DFT results

Within PBE, GeSb2S4 (R3m) is found to have a calculated smallest direct gap of 0.204 eV.

Within PBEsol, S2 Sn1 (I-42d) is found to have a calculated smallest direct gap of 1.755 eV. Measurements on S2 Sn1 (P-3m1) find a smallest direct gap of 2.88 eV (optical measurement).

Within PBE0, GaHF2 (P4/mmm) is found to have a calculated smallest direct gap of 4.200 eV.

Within HSEsol, orthorhombic-II ZrO2 is found to have a calculated smallest direct gap of 4.371 eV. Experiment gives ZrO2 (monoclinic, P21/c) a smallest direct gap of 5.3 eV (electron energy loss spectroscopy).

Within HSE06@PBE, beta-tridymite SiO2 (P63/mmc) (+1.6% biaxial strain in the (10-10) plane, other dimensions held) is found to have a calculated smallest direct gap of 7.084 eV. When unstrained SiO2 (P42/mnm) is measured, the optical gap is 8.75 eV (single crystal, 290 K, optical absorption threshold).

Within r²SCAN, Ge1 O8 Si2 Ti1 (P-1) (external pressure of 12 GPa) is found to have a calculated smallest direct gap of 2.253 eV.

Within optB88-vdW, ordered Sn0.5Ge0.5S0.5Se0.5 (Pmc21) (biaxial ε_∥ = -2%, (001) plane) is found to have a calculated smallest direct gap of 1.017 eV.

Within PBEsol, Al1 Ca2 O6 Ta1 (I4/m) is found to have a calculated smallest direct gap of 4.133 eV.